{"compound": "ordered CsSrP0.5As0.5", "space_group": "#99", "system": "-2.25% (001) biaxial strain, out-of-plane dimension fixed", "method": "HSE06 hybrid DFT", "calculated smallest direct gap [eV]": 2.049, "energy relative to the unstrained cell [meV/atom]": 6.451, "mean in-plane stress, positive in tension [GPa]": -1.112}
{"compound": "Hf3Sn2Se7Te3", "space_group": "P3m1", "method": "rev-vdW-DF2", "formation energy [eV per atom]": -0.8}
{"compound": "MgZnMo2N4", "space_group": "P-3m1", "system": "-1.2% uniaxial strain along [0001]", "method": "r2SCAN+rVV10", "calculated smallest direct gap [eV]": 2.018}
{"compound": "W2MoSe4Te2", "space_group": "#156", "system": "+0.75% (0001) biaxial strain", "method": "HSE06+D3", "strain normal to the (0001) plane [%]": -0.249}
{"compound": "alpha-TeO2", "space_group": "#92", "system": "+3% (001) biaxial strain", "method": "LAK", "mean electron effective mass [electron masses]": 0.91}
{"compound": "Ba5MgTe5S", "space_group": "Cm", "method": "r2SCAN meta-GGA", "volume [Å³ per atom]": 40}
{"compound": "TiO2(H)", "method": "rigid-ion Morse (force field)", "volume [Å³ per atom]": 13, "expt.": "TiO2 (P42/mnm): volume 10.38 Å³/atom (diffraction)"}
{"compound": "Ba2WAuO6", "space_group": "#12", "method": "r2SCAN meta-GGA", "density of states within about 0.2 eV of the Fermi level [states/eV per atom]": 0.231}
{"compound": "C12H16CdN2O8", "space_group": "#12", "method": "rVV10", "mean electron effective mass [electron masses]": 2.08}
{"compound": "HMnOI", "space_group": "#36", "method": "SOGGA11", "hole mass (harmonic mean over directions) [m_e]": 0.616, "largest spin moment on one atom [μB]": 4.523}
{"compound": "GeSi4C2", "space_group": "R3m", "system": "+0.5% biaxial strain in the (0001) plane", "method": "HSE06 hybrid DFT", "volume [Å³ per atom]": 14}
{"compound": "Cd4HgZnTe6", "space_group": "#156", "system": "+3% axial strain along [0001] at fixed cross-section", "method": "r2SCAN meta-GGA", "energy relative to the unstrained cell [meV/atom]": 6.602, "uniaxial stress, positive in tension [GPa]": 2.162}
{"compound": "Sc5In3", "space_group": "#65", "method": "r2SCAN meta-GGA", "remark": "doubtful: it relaxed to a cell whose proportions differ from the given one's by over 8%", "elastic Debye temperature [K]": 241.8}
{"compound": "GaBNSb", "space_group": "#156", "system": "under an applied pressure of 1.5 GPa", "method": "DFT-LDA", "density of states within about 0.4 eV of the Fermi level [states/eV per atom]": 0.144}
{"compound": "InH3", "space_group": "#167", "system": "under an applied pressure of 10 GPa", "method": "r2SCAN meta-GGA", "volume [Å³ per atom]": 9}
{"compound": "NiPdSi2O8", "space_group": "#44", "method": "TM", "calculated band gap [eV]": 0.0}